cubic aurous sulfide (#224) by DFT-r2SCAN => mean atomic volume 24.5 A^3/atom [experimental value: volume = 21.09 Å³/atom (diffraction)]
RuIrGeTi (P4mm) by DFT-PBEsol => heat of formation -0.51 eV per atom
HfPd2Li (Fm-3m) by DFT-PBEsol => N(E) within ~0.2 eV of E_F 0.603 states/eV per atom, mean Fermi velocity ⟨v_F⟩ 5.915 10⁵ m/s, Voigt–Reuss–Hill shear modulus 12.01 GPa, Young's modulus E in the Hill approximation 34.99 GPa, elastic stiffness constant C11 133.3 GPa, elastic stiffness constant C12 132.1 GPa
Al2ScInN4 (R-3m) by DFT-r2SCAN => calculated electronic band gap 1.97 eV
tetragonal AlBP2 (#115), +2% uniaxial strain along [100] by DFT-PBEsol => mean atomic volume 15.9 A^3/atom
hcp magnesium metal (#194) by DFT-r2SCAN (remark: doubtful) => λ_e-ph 0.230 [experimental value: electron–phonon coupling constant = 0.35]
half-Heusler TiPtGe (F-43m), at 6 GPa by r²SCAN+SOC => calculated min. direct gap 1.965 eV
tetragonal HfRuPdSi2 (#119) by DFT-r2SCAN => N(E) within ~0.2 eV of E_F 0.375 states/eV per atom, Voigt–Reuss–Hill shear modulus 90.61 GPa, Young's modulus E in the Hill approximation 236.1 GPa, elastic stiffness constant C11 298.0 GPa, elastic stiffness constant C12 154.1 GPa, elastic stiffness constant C13 135.2 GPa